C (carbon) [Fd-3m], (001)-plane biaxial strain: +3.6% by vdW-DF-cx (remark: without LO-TO splitting) => ω_max(Γ) 1240 1/cm [experiment: unstrained C (diamond, Fd-3m): highest zone-centre phonon 1332 cm⁻¹ (single crystal, Raman)]
CuWO4 (cupric tungstate) [P-1] by MS2 => max. atomic spin moment m_s 0.706 μB [experiment: ordered moment 0.67 μB (for Cu)]
HgSeTeZn [Pmm2] by PET-MAD-S 1.6 (machine-learned potential) => Voigt–Reuss–Hill shear modulus 17.55 GPa, E_VRH 46.89 GPa, Hill-averaged Poisson ratio 0.336, v_L (polycrystal) 3.232 km s⁻¹, S-wave velocity of the polycrystalline material 1.606 km s⁻¹, Θ_D (elastic) 175.0 K
SbB3N4 [Pmm2] by GFN1-xTB (tight binding) => lowest zone-center optical phonon frequency (negative if imaginary) -125.9 1/cm
Cd2SeTe [C2] by PET-OMAD-S (machine-learned potential) => configurational energy (C222 ordering taken as zero) 2.142 meV/atom
delafossite-type copper tantalum nitride, (10-10)-plane biaxial strain: -1.6% by DFT-r2SCAN => perpendicular strain ε_⊥ along the (10-10) normal 0.976 %
InS3Sb, two-dimensional (2D) nanosheet, in the BiSbS3 lattice by DFT-PBEsol (remark: doubtful) => valence band maximum below the vacuum level 6.3 eV
O5TiW [I4mm] by DFT-PBEsol => volume per atom 17 Å³/atom
Fe4CdB4Pb [Cmmm], at 16 GPa by DFT-r2SCAN => calculated band gap 0.0 eV
MoN2W [Cc], (010)-plane biaxial strain: +1.5% by DFT-r2SCAN => average DOS within approximately ±0.4 eV of the Fermi level 0.329 states/eV per atom, energy relative to the unstrained structure 9.799 meV/atom, mean in-plane stress (negative in compression) 10.31 GPa
InS (indium(II) sulfide), two-dimensional (2D) nanosheet, in-plane uniaxial ε = +1.5%, ⊥ shortest lattice translation, other dimensions kept constant by DFT (LDA) => valence band maximum below the vacuum level 6.5 eV
S4SnV [Cmmm], at 1 GPa by DFT (LDA) => total magnetic moment per atom 0.2 μ_B/atom
α-germanium(II) selenide by PET-OMAD-S (machine-learned potential) (remark: doubtful: it includes the strain energy of another functional's geometry) => formation enthalpy -0.2 eV/atom [experiment: formation enthalpy -50.3 kJ/mol (298.15 K)]
Hg4S2SeTe [P1], ordered, space group P1, 58% unlike pairs by Stillinger-Weber (force field) => S-wave velocity of the polycrystalline material 1.559 km s⁻¹, Θ_D (elastic) 172.1 K
NbMnCoAl [F-43m], -1% biaxial strain in the (001) plane by PBEsol0 (remark: doubtful: it includes the strain energy of another functional's geometry) => energy relative to the unstrained structure -1.510 meV/atom
GeO4Sn [I-4m2] by DFT-PBE => unit cell dimension a 3.921 Å, c 9.817 Å, theoretical density 5.619 g/cm^3, average nearest-neighbor distance ⟨d_NN⟩ 1.946 Å, minimum first-shell coordination distance d_min of Ge 1.883 Å, longest Ge–neighbour distance in the first coordination sphere 1.992 Å
wurtzite mercury(II) telluride [P6_3mc] by PET-OMat-S (machine-learned potential) => volume per atom 37 Å³/atom [experiment: HgTe (F-43m): volume 33.50 Å³/atom (diffraction)]
MoS4W, two-dimensional (2D) nanosheet by PW91 => valence band maximum below the vacuum level 5.9 eV
GeNi4Si [P-6m2], in the Pt4GeSi lattice by DFT-r2SCAN => average DOS within approximately ±0.2 eV of the Fermi level 0.712 states/eV per atom
CdSiSeTe2 [R3m], -2.4% biaxial strain in the (0001) plane by rVV10 (remark: doubtful: the k-mesh, or the interpolation on it, may be too coarse) => average DOS within approximately ±0.2 eV of the Fermi level 0.447 states/eV per atom
Cu2ZnSnS4 [I-42m] by DFT-PBEsol => formation enthalpy -0.5 eV/atom [experiment: Cu2ZnSnS4 (I-4): formation enthalpy -467.6 kJ/mol, or -0.6058 eV/atom]
CrVO3 [R3c], +1% biaxial strain in the (0001) plane by DFT-PBEsol => average DOS within approximately ±0.2 eV of the Fermi level 0.461 states/eV per atom, spin polarization around the Fermi energy -100 %, max. atomic spin moment m_s 1.979 μB, energy relative to the unstrained structure 1.420 meV/atom, mean in-plane stress (negative in compression) 2.370 GPa
Al2NP [R3m], under biaxial strain of +2.4% in the (0001) plane, other dimensions fixed by PET-OMat-S+D3(BJ) (machine-learned potential) => lowest zone-center optical phonon frequency (negative if imaginary) 151.2 1/cm
Fe2NiRu [P4/mmm], +2% [001] uniaxial strain by RPBE => total magnetic moment per atom 1.4 μ_B/atom